Calculated properties

[DFT (r2SCAN)] TiTaWN3 in Pm, P = 3 GPa: calculated band gap = 0.00 eV
[DFT (LDA)] Mn2FeCo in Pmm2, uniaxial strain ∥ [001]: +2%, transverse dimensions constant (remark: doubtful): density of states within about 0.2 eV of the Fermi level = 1.188 states/eV per atom, mean Fermi velocity = 2.675 10⁵ m/s
[LAK] Ta6AlGeC4 in P-6m2 (remark: doubtful: it includes the strain energy of another functional's geometry): formation energy = -0.56 eV/atom
[non-SCC DFTB (tight binding)] alpha-quartz SiO2, biaxial ε∥ = +2.25%, (0001) plane (remark: without LO-TO splitting): highest zone-center phonon frequency = 1189 cm-1; vs experiment: unstrained SiO2 (P3221): highest zone-centre phonon = 1157 cm⁻¹ (1.5 K, infrared reflectivity fit)
[AM05] TiNbRu2 in P4/mmm: density of states within about 0.2 eV of the Fermi level = 0.754 states/eV per atom, mean Fermi velocity = 3.531 10⁵ m/s
[PBE+U] Eu2MgTi3O9 in Fmm2: volume = 11.6 Å³/atom
[DFT (PBE)] NbWO5 in Amm2: formation energy = -2.36 eV/atom
[DFT (PBEsol)] Mg2Cd2SeTe3 in Amm2: mean electron effective mass = 0.12 m_e
[DFT (PBEsol)] WC-type TaN, P = 9 GPa: lattice constant a = 2.902 Å, lattice constant c = 2.854 Å, density = 15.56 g/cm³, mean distance to the nearest neighbour = 2.201 Å, shortest distance from Ta to its first shell of neighbours = 2.201 Å, longest distance from Ta to its first shell of neighbours = 2.201 Å; vs experiment: TaN (P-6m2) at ambient pressure: a = 2.94, c = 2.89 Å (single crystal, single-crystal XRD); TaN (phase not stated) at ambient pressure: density = 13.8 g/cm³ (given as specific gravity)
[DFT (LDA)] ZrTiN2 in R-3m: density of states within about 0.2 eV of the Fermi level = 0.403 states/eV per atom, mean Fermi velocity = 6.561 10⁵ m/s
[MACE-MPA-0+D3(BJ) (machine-learned potential)] LaYAl2O6 in P-3m1: elastic constant C44 = 117.4 GPa, Poisson's ratio (Hill average) = 0.352, longitudinal speed of sound in a polycrystal = 6.672 km/s, transverse speed of sound in a polycrystal = 3.191 km/s, elastic Debye temperature = 459.0 K
[PET-OMAD-S (machine-learned potential)] Ti3VC2N2 in R-3m, -0.8% uniaxial strain along [0001]: energy relative to the unstrained cell = 0.705 meV/atom, uniaxial stress, positive in tension = -2.979 GPa
[optB88-vdW] BaH2GeO4 in I-42d, P = 6 GPa: calculated band gap = 4.42 eV
[EAM (force field)] PdFe in R-3m (remark: not the ground state): bulk modulus = 157 GPa
[r²SCAN+rVV10] TiSSe in P3m1, in the unit cell of MoSSe: density of states within about 0.4 eV of the Fermi level = 0.371 states/eV per atom
[DFT (r2SCAN)] Nb3VO8 in Cmmm, -3% uniaxial strain along [010] (remark: not the ground state): net magnetic moment = 0.33 μB/atom
[hybrid DFT (HSE06)] ScInO3 in R3c, in the unit cell of InGaO3: calculated smallest direct gap = 5.037 eV
[MACE-MPA-0+D3(BJ) (machine-learned potential)] GaB3N3As in Pmm2: lowest optical phonon at the zone centre (negative if imaginary) = -130.4 cm⁻¹
[DFT (r2SCAN)] Pt2Mo-type VNi2 in Immm, -1.5% biaxial strain in the (100) plane (remark: doubtful: the average over energy may be far from the value at the Fermi level itself, and can even change the other way): density of states within about 0.2 eV of the Fermi level = 0.853 states/eV per atom
[DFT (PBEsol)] KBS2 in Cm, P = 5 GPa: lattice constant a = 9.573 Å, lattice constant b = 3.106 Å, lattice constant c = 5.570 Å, density = 2.508 g/cm³, mean distance to the nearest neighbour = 2.064 Å, mean distance from the S site to its first shell of neighbours = 1.827 Å
[DFT (PBE)] Zn2CdGa2GeO8 in Cm, under uniaxial strain of -0.5% in the [010] direction: longest distance from Ga to its first shell of neighbours = 2.086 Å, mean transverse strain = 0.162 %
[PBE+D3(BJ)] MgZnO2 in P3m1, ordered, space group P3m1, 38% unlike pairs: energy relative to the P3m1 order with 25% unlike pairs = -1.992 meV/atom
[DFT (PBE)] wurtzite AlSb in P6_3mc, biaxial ε∥ = -1.2%, (11-20) plane: strain normal to the (11-20) plane = 0.794 %
[DFT (PBEsol)] ScTaN2 in P6_3/mmc: volume = 10.6 Å³/atom
[DFT (r2SCAN)] LaYScAlO6 in R3, +1.6% biaxial strain in the (10-10) plane (remark: doubtful): hole mass (harmonic mean over directions) = 1.747 m_e
[PET-MAD-S 1.6 (machine-learned potential)] In2GaAs3 in Imm2, in the unit cell of In2GaSb3: bulk modulus = 19 GPa
[GFN1-xTB (tight binding)] ScB7N8 in Cm, uniaxial strain ∥ [010]: +3%, transverse dimensions constant: energy relative to the unstrained cell = 17.37 meV/atom, uniaxial stress, positive in tension = 19.78 GPa
[MACE-MPA-0 (machine-learned potential)] Hg2SeTe in P3m1: lowest optical phonon at the zone centre (negative if imaginary) = 25.04 cm⁻¹
[DFT (r2SCAN)] LaYSc2O6 in Cm: lattice constant a = 13.47 Å, lattice constant b = 3.473 Å, lattice constant c = 6.425 Å, density = 5.159 g/cm³, mean distance to the nearest neighbour = 2.111 Å, β of the conventional cell = 117.6 °
[Stillinger-Weber (force field)] Cd2HgZnTe4 in P3m1, ordered, space group P3m1, 10% unlike pairs: volume = 32.4 Å³/atom
[WC] Pb2SSe, 2D form, under an in-plane biaxial strain of -0.75%: calculated smallest direct gap = 1.182 eV
[DFT (PBEsol)] AsSbSeTe2, 2D form, under an in-plane biaxial strain of +6%: electron affinity = 5.17 eV